Simulation summary

r2SCAN predicts that rock-salt CaS (Fm-3m) has a theoretical band gap of 2.81 eV. In experiments on CaS (Fm-3m), the band gap is 4.5 eV. PBEsol predicts that Ta3TiC4 (P4/mmm) has an energy of formation of -0.77 eV/atom. GFN1-xTB (tight binding) predicts that Pd (Fm-3m) (+2.4% uniaxial strain along [001], other dimensions held) has an energy relative to the unstrained cell of 4.668 meV/atom and a uniaxial stress, positive in tension of 3.435 GPa. MS2 gives TiBr2 (Fm-3m) a net moment of 0.67 μB/atom. PBEsol predicts that CsCl-type GaRu has a density of states within about 0.2 eV of the Fermi level of 0.888 states/eV per atom, a mean Fermi velocity of 4.823 10⁵ m/s, a Drude plasma energy (mean over directions) of 7.537 eV and a resistivity times mean free path, ρλ (mean over directions) of 5.700 10⁻¹⁶ Ω m². PBEsol gives wurtzite ZnSe (P63mc) (at 1 GPa) a volume of 22.1 Å³/atom. Experimentally, ZnSe (P63mc) at ambient pressure has a volume of 22.39 Å³/atom (diffraction). r2SCAN gives CaSi2 (I4/mmm) an energy of formation of 0.07 eV/atom. In the lab, CaSi2 (C12, R-3m) shows a formation enthalpy of -151 kJ/mol (298 K). r2SCAN gives Ag2CuAl (I-4m2) an energy of formation of -0.02 eV/atom. PET-OMAD-S (machine-learned potential) predicts that LiBeSb (P4/nmm) has an elastic constant C44 of 22.99 GPa, a Poisson's ratio (Hill average) of 0.283, a longitudinal speed of sound in a polycrystal of 4.050 km/s, a transverse speed of sound in a polycrystal of 2.229 km/s and an elastic Debye temperature of 285.3 K. PBE gives KLi3Br4 (Pm-3m) an energy of formation of -1.55 eV/atom. PBEsol gives L12 LuAl3 a density of 5.961 g/cm³, a mean distance to the nearest neighbour of 2.932 Å, a lattice constant a of 4.146 Å and a mean distance from the Al site to its 12 nearest neighbours of 2.932 Å. In the lab, LuAl3 (Pm-3m) shows a = 4.19 Å. PBEsol predicts that GaBAs2 (I-42d) has a bulk modulus of 99 GPa. r2SCAN predicts that cubic Pb2MgWO6 has a theoretical smallest direct gap of 3.021 eV. WC gives AuGa2 (Fm-3m) (at 5 GPa) a volume of 18.1 Å³/atom. In experiments on AuGa2 (Fm-3m) at ambient pressure, the volume is 18.57 Å³/atom (diffraction). r2SCAN+SOC predicts that MoSiC2 (R3m) has a volume of 11.6 Å³/atom. PBEsol predicts that cubic Mg2Si (-1.5% [001] uniaxial strain) has a transverse speed of sound in a polycrystal of 4.714 km/s and an elastic Debye temperature of 562.2 K. Measurements on unstrained Mg2Si (Fm-3m) find a Debye temperature of 450 K (300 K). PBEsol gives zincblende GaAs (F-43m) a Poisson's ratio (Hill average) of 0.245, a Vickers hardness (empirical estimate) of 6.487 GPa, a longitudinal speed of sound in a polycrystal of 4.903 km/s, a transverse speed of sound in a polycrystal of 2.850 km/s and an elastic Debye temperature of 332.5 K. In the lab, it shows a Poisson's ratio of 0.244 (isotropic average of measured elastic constants), a Vickers hardness of 7.5 GPa (sphalerite, 50 g load), a longitudinal speed of sound of 5.24 km/s, a transverse speed of sound of 3.35 km/s (single crystal, 300 K, piezoelectrically active shear mode) and a Debye temperature of 344 K (0 K). vdW-DF-cx gives InCu2Sb (P-6m2) a volume of 19.0 Å³/atom. AM05 gives hcp Y (P63/mmc) (remark: without LO-TO splitting) a top optical phonon of 156 cm-1. PBEsol predicts that layered LiNbO2 ((0001) biaxial strain, ε = +1.5%) has a theoretical band gap of 1.57 eV. PBEsol gives B1 SrS a shear modulus (Hill average) of 34.65 GPa, a Young's modulus (Hill average) of 85.45 GPa, an elastic constant C11 of 122.9 GPa, an elastic constant C12 of 18.55 GPa and an elastic constant C44 of 26.20 GPa. PBEsol gives InB3P4 (I-42m) (remark: without LO-TO splitting) a top optical phonon of 724 cm-1. PBEsol predicts that LaZn (Pm-3m) (pressurized to 6 GPa) has a density of states within about 0.2 eV of the Fermi level of 0.926 states/eV per atom, a mean Fermi velocity of 4.864 10⁵ m/s, a shear modulus (Hill average) of 28.67 GPa, a Young's modulus (Hill average) of 76.40 GPa, an elastic constant C11 of 92.02 GPa and an elastic constant C12 of 67.85 GPa. vdW-DF-C09 gives TaNbP2 (P-6m2) a volume of 15.7 Å³/atom. PBEsol gives LiCu2Si (Fm-3m) a lattice constant a of 5.687 Å, a density of 5.854 g/cm³ and a mean distance to the nearest neighbour of 2.463 Å. Experiment gives it a = 5.776 Å (diffraction). PBEsol gives HfSiC2 (R3m) (on the lattice of TiSiC2) (remark: doubtful) a mean electron mass of 0.43 m_e. PET-OMAD-S (machine-learned potential) predicts that zincblende GaSb (F-43m) (pressurized to 4 GPa) has a shear modulus (Hill average) of 25.92 GPa, a Young's modulus (Hill average) of 68.87 GPa, an elastic constant C11 of 88.46 GPa, an elastic constant C12 of 56.25 GPa, an elastic constant C44 of 35.65 GPa and a Poisson's ratio (Hill average) of 0.329. When GaSb (F-43m) at ambient pressure is measured, the shear modulus is 34.2 GPa (isotropic average of measured elastic constants) and the C44 is 43.3 GPa (single crystal, 298 K, adiabatic). When GaSb (ZnS type, F-43m) at ambient pressure is measured, the C12 is 40.4 GPa (single crystal, adiabatic). When GaSb (cubic, F-43m) at ambient pressure is measured, the Young's modulus is 76 GPa (298 K) and the C11 is 88.4 GPa (single crystal). When GaSb (sphalerite, F-43m) at ambient pressure is measured, the Poisson's ratio is 0.3. PET-OMAD-S (machine-learned potential) predicts that rutile-type MgH2 (+0.5% [110] uniaxial strain) has a volume of 10.1 Å³/atom. Experimentally, unstrained MgH2 (P42/mnm) has a volume of 10.27 Å³/atom (diffraction). PBE+D3 predicts that MgHg2Te3 (I-4m2) (remark: doubtful: the gap is so narrow that the bands may be inverted) has a hole mass (harmonic mean over directions) of 0.073 m_e. r2SCAN predicts that B2 LiMg (Pm-3m) has a density of states within about 0.2 eV of the Fermi level of 0.389 states/eV per atom, a Drude plasma energy (mean over directions) of 7.282 eV and a resistivity times mean free path, ρλ (mean over directions) of 9.774 10⁻¹⁶ Ω m². PET-MAD-S 1.6 (machine-learned potential) gives CdZnSe2 (P-4m2) a volume of 25.6 Å³/atom. r2SCAN gives zinc-blende BP (F-43m) (+1.5% uniaxial strain along [111]) a theoretical smallest direct gap of 3.382 eV. In experiments on BP (F-43m), the smallest direct gap is 4.25 eV (film, photo- and electroreflectance).